First-principles data

## monoclinic Li$_3$SbSI$_4$ [P2$_1$, No. 4]
r2SCAN+D4 results
mass density: 3.62 g/cm^3
decomposition energy (negative if stable): 60 meV/atom

## hexagonal VO [P6$_3$/mmc, No. 194]
DFT-r2SCAN results
magnetization M: 0.0 μ_B/atom

## Ag2Fe3O2F7 [Ima2]
r2SCAN+U results
calculated band gap: 2.2 eV

## Zr8Mo4O16(PO5)(PO4)7 [P1]
r2SCAN+U results
calculated band gap: 2.9 eV

## monoclinic AcHfF$_7$ [P2$_1$/m, No. 11]
DFT-r2SCAN results
calculated band gap: 7.9 eV

## orthorhombic Rb$_2$FeO$_3$ [Ama2, No. 40]
r2SCAN+U results
mass density: 3.98 g/cm^3
decomposition energy (negative if stable): 57 meV/atom

## tetragonal K$_3$Ag$_2$CrTe$_3$ [P4/nmm, No. 129]
DFT-r2SCAN results
enthalpy of formation: -0.7 eV per atom

## tetragonal RbInS$_2$ [I$\bar{4}$m2, No. 119]
DFT-r2SCAN results
magnetization M: 0.0 μ_B/atom

## PrNiO$_3$ perovskite [Pnma, No. 62]
DFT-r2SCAN results
atomic volume: 11 Å³/atom
experiment: volume 11.09 Å³/atom (diffraction)

## orthorhombic W$_3$B [Pnma, No. 62], NM calculation
DFT-r2SCAN results
atomic volume: 13 Å³/atom

## Sr2Fe2O5 [Cmmm]
DFT-HSE06 results
calculated band gap: 3.5 eV
experiment: Sr2Fe2O5 (Ima2): band gap 2.0 eV (film, optical transmission edge)

## hexagonal Yb$_2$Ni$_{12}$P$_7$ [P$\bar{6}$, No. 174]
DFT-r2SCAN results
enthalpy of formation: -0.8 eV per atom

## rhombohedral PbPtF$_6$ [R$\bar{3}$, No. 148]
DD-r2SCANH with spin-orbit coupling results
DD-r²SCANH direct–fundamental gap difference E$_g$,dir − E$_g$: 0.49 eV

## tetragonal V$_3$N [I$\bar{4}$2m, No. 121]
DFT-r2SCAN results
mass density: 6.58 g/cm^3
decomposition energy (negative if stable): 358 meV/atom
E$_{coh}$: 5.17 eV per atom
density of states at the Fermi level: 0.88 per eV per atom
experiment: V3N (phase not stated): density 5.987 g/cm³ (X-ray density)

## T2-V$_5$SiB$_2$
DFT-PBE results
atomic volume: 11 Å³/atom
experiment: volume 11.38 Å³/atom (diffraction)

## orthorhombic KMnVO$_4$ [I2$_1$2$_1$2$_1$, No. 24]
a learned potential, harmonic, on a structure that the potential relaxed and DFT didn't results
lowest Γ-point optical phonon frequency from a machine-learned potential (negative if imaginary): 73 cm-1
MLIP highest zone-center phonon frequency without the non-analytical correction: 831 cm-1
MLIP-predicted frequency of the softest cell-doubling mode (negative for an unstable mode): 25 cm-1
largest imaginary phonon frequency from a machine-learning potential (given as negative, 0 if none): 0 cm-1
maximum phonon frequency (machine-learning potential): 898 cm-1
first moment of the normalised phonon DOS from a machine-learned potential: 346 cm-1

## monoclinic CuCd$_2$InSe$_4$ [Cm, No. 8]
r2SCAN+rVV10 results
enthalpy of formation: -0.6 eV per atom

## cubic Na$_3$Ir$_4$Ge$_4$ [I$\bar{4}$3m, No. 217]
DFT-r2SCAN results
mass density: 8.79 g/cm^3
E$_{coh}$: 4.67 eV per atom
density of states at the Fermi level: 0.49 per eV per atom

## KIr2Ga2 [I4/mmm]
DFT-r2SCAN results
bulk modulus B$_0$: 75 GPa

## tetrahedral LiFeO$_2$
DFT-HSE06 results
atomic volume: 11 Å³/atom

## CsSrBi [F-43m]
r2SCAN+rVV10 results
calculated band gap: 0.7 eV

## tetragonal La$_2$ScP$_2$ [P4/nmm, No. 129]
DFT-r2SCAN results
mass density: 4.93 g/cm^3
E$_{coh}$: 5.15 eV per atom
density of states at the Fermi level: 0.59 per eV per atom

## tetragonal CsH$_4$IF$_4$ [I$\bar{4}$2m, No. 121]
DFT-PBE results
magnetization M: 0.0 μ_B/atom

## Ag2Se [Cmc21]
r2SCAN+rVV10 results
mass density: 8.06 g/cm^3
decomposition energy (negative if stable): 20 meV/atom
E$_{coh}$: 3.12 eV per atom
experiment: Ag2Se (P212121): density 8 g/cm³, cohesive energy 2.91 eV per atom (heats of formation)

## tetragonal TiZnGa$_2$ [P4/mmm, No. 123]
DFT-r2SCAN results
magnetization M: 0.0 μ_B/atom

## orthorhombic KAgPdO$_2$ [Cmcm, No. 63]
DFT-HSE06 results
calculated band gap: 2.7 eV

## tetragonal TlLaCu$_2$O$_4$ [P4/mmm, No. 123]
DFT-HSE06 results
calculated minimum direct band gap: 2.39 eV

## tetragonal MoOF$_3$ [P4$_2$/mnm, No. 136]
r2SCAN+rVV10 results
mass density: 4.38 g/cm^3
decomposition energy (negative if stable): 99 meV/atom
E$_{coh}$: 4.81 eV per atom
density of states at the Fermi level: 0.60 per eV per atom

## trigonal Hg$_6$I$_5$Cl [P3m1, No. 156]
r2SCAN+rVV10 results
calculated band gap: 1.1 eV

## orthorhombic HfRhP [Pnma, No. 62]
DFT-r2SCAN results
atomic volume: 15 Å³/atom

## tetragonal Mn$_3$Ni$_2$Sb$_2$ [P$\bar{4}$m2, No. 115]
DFT-r2SCAN results
magnetization M: 0.7 μ_B/atom

## CaPdPo [F-43m]
DFT-r2SCAN results
enthalpy of formation: -1.0 eV per atom